Simulation summary

Compound & Symmetry & System & Method & Result & measured \\
\hline
kesterite Cu2ZnSnSe4 & - & uniaxial strain ∥ [001]: -3% & r2SCAN & lattice parameter a 5.765 angstrom; unit-cell parameter c 11.04 angstrom; theoretical density 5.673 g/cm3; average nearest-neighbour interatomic distance 2.435 angstrom; shortest Se–neighbor distance in the first coordination shell 2.407 angstrom; first-shell Se bond distance (max.) 2.580 angstrom & unstrained Cu2ZnSnSe4 (I-4): a = 5.69 Å (polycrystal, X-ray diffraction), density 5.67 g/cm³ \\
ScInN2 & R-3m & -1.5% biaxial strain in the (0001) plane & PBEsol & lattice parameter a 3.187 angstrom; unit-cell parameter c 31.65 angstrom; theoretical density 6.722 g/cm3; average nearest-neighbour interatomic distance 2.250 angstrom; shortest Sc–neighbor distance in the first coordination shell 2.216 angstrom; first-shell Sc bond distance (max.) 2.247 angstrom & - \\
Mg2Sn2P3As & C2, #5 & - & HSE06 & lattice parameter a 13.01 angstrom; lattice parameter b 5.926 angstrom; unit-cell parameter c 5.962 angstrom; theoretical density 3.683 g/cm3; average nearest-neighbour interatomic distance 2.534 angstrom; lattice parameter β (conventional cell) 117.1 ° & - \\
NbTiCN & R3m & at 7.5 GPa & r2SCAN & lattice parameter a 3.056 angstrom; unit-cell parameter c 15.10 angstrom; theoretical density 6.802 g/cm3; average nearest-neighbour interatomic distance 2.142 angstrom; average distance from the Nb site to its 6 nearest neighbors 2.196 angstrom & - \\
NaFeO3 & R-3, #148 & - & PBEsol & lattice parameter a 4.933 angstrom; unit-cell parameter c 15.53 angstrom; theoretical density 3.862 g/cm3; average nearest-neighbour interatomic distance 1.908 angstrom & - \\
MgTiIrGa & F-43m, #216 & - & HSE06 & lattice parameter a 6.190 angstrom; theoretical density 9.357 g/cm3; average nearest-neighbour interatomic distance 2.680 angstrom; mean Ti–neighbor distance (8 nearest neighbors) 2.680 angstrom & - \\
GaCl2Br & C2/m, #12 & at p = 4.5 GPa & r2SCAN+D3(BJ) & lattice parameter a 11.12 angstrom; lattice parameter b 6.402 angstrom; unit-cell parameter c 6.658 angstrom; theoretical density 3.751 g/cm3; average nearest-neighbour interatomic distance 2.179 angstrom; shortest Br–neighbor distance in the first coordination shell 2.251 angstrom & - \\
In2SnTeO8 & Cmmm, #65 & at p = 2 GPa & HSE06 & lattice parameter a 6.620 angstrom; lattice parameter b 6.923 angstrom; unit-cell parameter c 6.385 angstrom; theoretical density 6.854 g/cm3; average nearest-neighbour interatomic distance 1.960 angstrom; shortest Sn–neighbor distance in the first coordination shell 1.966 angstrom & - \\
SiH3Br & Cmc21, #36 & at p = 1 GPa & HSE06+D3 & lattice parameter a 6.976 angstrom; lattice parameter b 5.567 angstrom; unit-cell parameter c 8.379 angstrom; theoretical density 2.266 g/cm3; average nearest-neighbour interatomic distance 1.625 angstrom; shortest Br–neighbor distance in the first coordination shell 2.240 angstrom & - \\
chalcopyrite AgAlTe2 & - & (110) biaxial strain, ε = +0.8% & r2SCAN & lattice parameter a 6.378 angstrom; unit-cell parameter c 12.19 angstrom; theoretical density 5.223 g/cm3; average nearest-neighbour interatomic distance 2.680 angstrom; shortest Al–neighbor distance in the first coordination shell 2.639 angstrom; first-shell Al bond distance (max.) 2.645 angstrom & unstrained AgAlTe2 (I-42d): a = 6.29, c = 11.83 Å (experiment) \\
Cd5SSeTe3 & Cm, #8 & - & r2SCAN & lattice parameter a 23.35 angstrom; lattice parameter b 4.481 angstrom; unit-cell parameter c 6.294 angstrom; theoretical density 5.530 g/cm3; average nearest-neighbour interatomic distance 2.688 angstrom; lattice parameter β (conventional cell) 105.6 ° & - \\
SrBeSbH & P3m1, #156 & - & r2SCAN & lattice parameter a 4.238 angstrom; unit-cell parameter c 4.930 angstrom; theoretical density 4.750 g/cm3; average nearest-neighbour interatomic distance 1.983 angstrom & - \\